Computed values

Formula & Symmetry & Case & Method & Remark & Result & experiment \\
\hline
Li2CaThTe4 & P2/m & - & DFT (PBEsol) & - & mean atomic volume 28.9 Å3/atom & - \\
B5N2P2As & R3m & - & PET-OMat-S (machine-learned potential) & - & mean atomic volume 9.9 Å3/atom & - \\
TiNbRu$_{4}$Al$_{2}$ & P4/mmm, #123 & - & DFT (r2SCAN) & - & mass density 8.752 g/cm³; average distance from each atom to its closest neighbor 2.639 angstrom; a-axis lattice constant 4.315 angstrom; lattice parameter c 6.105 angstrom; mean distance d$_{avg}$ of the 8 nearest atoms from the Nb site 2.651 angstrom & - \\
Ca5VO6 & C2/m & -2% uniaxial strain along [010] & hybrid DFT (HSE06) & not the ground state & first-shell V bond distance (max.) 2.281 angstrom; average transverse strain 0.459 % & - \\
marcasite-type RuN$_{2}$ & - & - & DFT (r2SCAN) & - & mean atomic volume 9.0 Å3/atom & - \\
BaMgAl$_{3}$ & I$\bar{4}$m2, #119 & on the lattice of BaMgGa3 & hybrid DFT (HSE06) & - & near-Fermi-level density of states (DOS, window half-width ≈ 0.2 eV) 0.291 states/eV per atom & - \\
Cs2SnTeO6 & R3 & - & DFT (PBEsol) & - & C$_{33}$ 9.98 GPa; C$_{44}$ 22.00 GPa; Poisson's ratio (Hill) 0.242; longitudinal acoustic velocity (polycrystalline average) 3.289 km/s; polycrystalline shear wave velocity 1.919 km/s; θ$_{D}$ from elastic constants 236.8 K & - \\
Al$_{3}$PAsSb & P3m1, #156 & +1.6% biaxial strain in the (11-20) plane & DFT (r2SCAN) & - & lattice strain perpendicular to the (11$\bar{2}$0) planes -0.862 % & - \\
In$_{3}$Ga$_{3}$P$_{4}$As$_{2}$ & P3m1, #156 & - & DFT (PBEsol) & - & G$_{Hill}$ 36.12 GPa; polycrystalline Young's modulus (Hill) 92.21 GPa; C$_{11}$ 119.0 GPa; C$_{12}$ 45.92 GPa; C$_{13}$ 35.08 GPa; C$_{33}$ 150.0 GPa & - \\
NaLi$_{3}$Be$_{2}$S$_{4}$ & Cm, #8 & at 8 GPa & hybrid DFT (HSE06) & - & a-axis lattice constant 11.29 angstrom; lattice parameter b 5.055 angstrom; lattice parameter c 5.490 angstrom; mass density 2.304 g/cm³; average distance from each atom to its closest neighbor 2.209 angstrom; distance from sulfur to the closest atom in its first coordination shell 2.050 angstrom & - \\
Ca$_{3}$Mg$_{2}$Cu$_{2}$As$_{4}$ & P$\bar{3}$m1, #164 & - & DFT (r2SCAN) & - & electron effective mass m* 0.43 m_e & - \\
In$_{2}$Ga$_{2}$N$_{3}$As & Pmm2, #25 & - & LAK & doubtful: it includes the strain energy of another functional's geometry & formation energy -0.20 eV/atom & - \\
Al$_{5}$C$_{3}$N & P6$_{3}$mc, #186 & -1% uniaxial strain along [11-20] & DFT (r2SCAN) & - & mean atomic volume 11.2 Å3/atom & unstrained Al5C3N (P63mc): volume = 11.22 Å³/atom (diffraction) \\
HfTa$_{5}$C$_{6}$ & P$\bar{3}$m1, #164 & - & DFT (PBEsol) & - & C$_{33}$ 568.0 GPa; C$_{44}$ 262.2 GPa; Poisson's ratio (Hill) 0.225; longitudinal acoustic velocity (polycrystalline average) 6.586 km/s; polycrystalline shear wave velocity 3.926 km/s; θ$_{D}$ from elastic constants 579.5 K & - \\
MgAl$_{2}$O$_{4}$ spinel & Fd$\bar{3}$m, #227 & +1.6% uniaxial strain along [110], other dimensions held & DFT (r2SCAN) & - & calculated minimum direct band gap 6.008 eV & - \\
MgZnO2 & R-3m & - & hybrid DFT (HSE06) & doubtful: it includes the strain energy of another functional's geometry & total-energy difference E − E_P4/mmm 0.71 meV/atom & - \\
Al$_{2}$Te$_{4}$Se & I4/m, #87 & - & DFT (r2SCAN) & - & mass density 4.830 g/cm³; average distance from each atom to its closest neighbor 2.682 angstrom; a-axis lattice constant 7.983 angstrom; lattice parameter c 6.942 angstrom; average distance d$_{avg}$ from Se to the 3 nearest atoms 2.873 angstrom; average distance d$_{avg}$ from Te to the 3 nearest atoms 2.725 angstrom & - \\
hexagonal Pd$_{2}$Ge & - & - & DFT (r2SCAN) & - & mass density 10.52 g/cm³; average distance from each atom to its closest neighbor 2.533 angstrom; a-axis lattice constant 6.708 angstrom; lattice parameter c 3.470 angstrom; average distance d$_{avg}$ from Pd to the 10 nearest atoms 2.758 angstrom & density = 10.69 g/cm³ (Fe2P type, X-ray density), a = 6.67 Å (C22) \\
Na$_{3}$BiS$_{4}$ & I$\bar{4}$3m, #217 & - & r2SCANh & - & calculated bandgap energy 1.82 eV & - \\
In$_{2}$B$_{3}$P$_{2}$Sb$_{3}$ & Imm2, #44 & - & SCAN+rVV10 & - & mean atomic volume 21.6 Å3/atom & - \\
YNi$_{3}$Al$_{2}$ & Cmmm, #65 & on the lattice of YNi3Ga2 & DFT (r2SCAN) & - & bulk resistivity at room temperature 15.4 uOhm cm & - \\
Mg$_{3}$Zr & P4/mmm, #123 & - & DFT (r2SCAN) & without LO-TO splitting & top zone-centre optical mode 269 cm^-1 & - \\
TaV2N3 & R32 & - & PET-OMat-S (machine-learned potential) & - & incompressibility 339 GPa & - \\
NiCu5 & P2/m & - & PET-OMat-S (machine-learned potential) & without LO-TO splitting & top zone-centre optical mode 259 cm^-1 & - \\